{"compound": "delafossite LaCuO2", "space_group": "R-3m", "system": "+3% uniaxial strain along [11-20], other dimensions held", "experiment": "unstrained LaCuO2 (3-layer polytype, R-3m): highest zone-centre phonon = 652 cm⁻¹ (powder, Raman)", "method": "HSE06 hybrid DFT", "remark": "without LO-TO splitting", "highest optical phonon frequency at Γ [cm⁻¹]": 627}
{"compound": "monoclinic V3Zn6Al2Ga", "space_group": "C2/m, no. 12", "system": "at 6 GPa", "method": "PET-OMAD-S (machine-learned potential)", "remark": "without LO-TO splitting", "highest optical phonon frequency at Γ [cm⁻¹]": 374}
{"compound": "rhombohedral CsAcSeTe", "space_group": "R3m, no. 160", "method": "HSE06 hybrid DFT", "remark": "without LO-TO splitting", "highest optical phonon frequency at Γ [cm⁻¹]": 131}
{"compound": "L12 Ni3Fe", "space_group": "Pm-3m", "system": "-1.2% biaxial strain in the (001) plane", "method": "DFT (PBEsol)", "remark": "without LO-TO splitting", "highest optical phonon frequency at Γ [cm⁻¹]": 298}
{"compound": "trigonal BeCdHgTe3", "space_group": "P3m1, no. 156", "method": "DFT (PBEsol)", "remark": "without LO-TO splitting", "highest optical phonon frequency at Γ [cm⁻¹]": 461}
{"compound": "ScAl2B6", "space_group": "P6/mmm", "method": "DFT (PBEsol)", "remark": "without LO-TO splitting", "highest optical phonon frequency at Γ [cm⁻¹]": 962}
{"compound": "trigonal Sc2HfIr2", "space_group": "P-3m1, no. 164", "system": "+2.25% uniaxial strain along [11-20], other dimensions held", "method": "r2SCAN meta-GGA", "remark": "without LO-TO splitting", "highest optical phonon frequency at Γ [cm⁻¹]": 251}
{"compound": "tetragonal V2Ru3Zn", "space_group": "P4/mmm, no. 123", "method": "HSE06 hybrid DFT", "remark": "without LO-TO splitting", "highest optical phonon frequency at Γ [cm⁻¹]": 364}
{"compound": "rhombohedral SrAg4P2", "space_group": "R-3m, no. 166", "method": "HISS", "remark": "without LO-TO splitting", "highest optical phonon frequency at Γ [cm⁻¹]": 242}
{"compound": "tetragonal Rh2IrSb", "space_group": "I4/mmm, no. 139", "system": "on the lattice of Rh2CoSb", "method": "r2SCAN meta-GGA", "remark": "without LO-TO splitting", "highest optical phonon frequency at Γ [cm⁻¹]": 227}
{"compound": "tetragonal ordered Rb2Te0.5Se0.5", "space_group": "P4/mmm, no. 123", "method": "DFT (PBEsol)", "remark": "without LO-TO splitting", "highest optical phonon frequency at Γ [cm⁻¹]": 96}
{"compound": "Li2TaNbO6", "space_group": "Amm2", "method": "DFT (PBEsol)", "remark": "without LO-TO splitting", "highest optical phonon frequency at Γ [cm⁻¹]": 874}
{"compound": "Ru3AuAl4", "space_group": "Pmmm", "method": "DFT (PBEsol)", "remark": "without LO-TO splitting", "highest optical phonon frequency at Γ [cm⁻¹]": 365}
{"compound": "hexagonal Fe3PbGe2", "space_group": "P-6m2, no. 187", "method": "DFT (PBEsol)", "remark": "without LO-TO splitting", "highest optical phonon frequency at Γ [cm⁻¹]": 294}
{"compound": "tetragonal BaCa4Cd", "space_group": "P4/mmm, no. 123", "method": "r2SCAN meta-GGA", "remark": "without LO-TO splitting", "highest optical phonon frequency at Γ [cm⁻¹]": 168}
{"compound": "rhombohedral Sr2AuP", "space_group": "R-3m, no. 166", "method": "PET-OMat-S (machine-learned potential)", "remark": "without LO-TO splitting", "highest optical phonon frequency at Γ [cm⁻¹]": 208}
{"compound": "rhombohedral Cs2RbGaF6", "space_group": "R-3, no. 148", "method": "r2SCAN meta-GGA", "remark": "doubtful; without LO-TO splitting", "highest optical phonon frequency at Γ [cm⁻¹]": 532}
{"compound": "tetragonal AgCu5", "space_group": "P4/mmm, no. 123", "method": "HISS", "remark": "without LO-TO splitting", "highest optical phonon frequency at Γ [cm⁻¹]": 226}
{"compound": "trigonal CoPd2In2", "space_group": "P3m1, no. 156", "method": "HSE06 hybrid DFT", "remark": "doubtful; without LO-TO splitting", "highest optical phonon frequency at Γ [cm⁻¹]": 209}
{"compound": "monoclinic Ta2NbCN2", "space_group": "Pm, no. 6", "system": "+4.5% shear strain between [100] and [010]", "method": "r2SCAN meta-GGA", "remark": "without LO-TO splitting", "highest optical phonon frequency at Γ [cm⁻¹]": 735}
{"compound": "monoclinic Ag2BiSbSe4", "space_group": "P2/m, no. 10", "method": "DFT (PBEsol)", "remark": "without LO-TO splitting", "highest optical phonon frequency at Γ [cm⁻¹]": 159}
{"compound": "monoclinic ordered Ba0.2Ca0.8Te", "space_group": "C2/m, no. 12", "system": "-4.5% biaxial strain in the (001) plane", "method": "r2SCAN meta-GGA", "remark": "without LO-TO splitting", "highest optical phonon frequency at Γ [cm⁻¹]": 217}
{"compound": "cubic RhNiCu2", "space_group": "Fm-3m, no. 225", "method": "DFT (PBEsol)", "remark": "without LO-TO splitting", "highest optical phonon frequency at Γ [cm⁻¹]": 256}
{"compound": "CrSi2-type tantalum digermanide", "system": "at 10 GPa", "method": "r2SCAN meta-GGA", "remark": "without LO-TO splitting", "highest optical phonon frequency at Γ [cm⁻¹]": 271}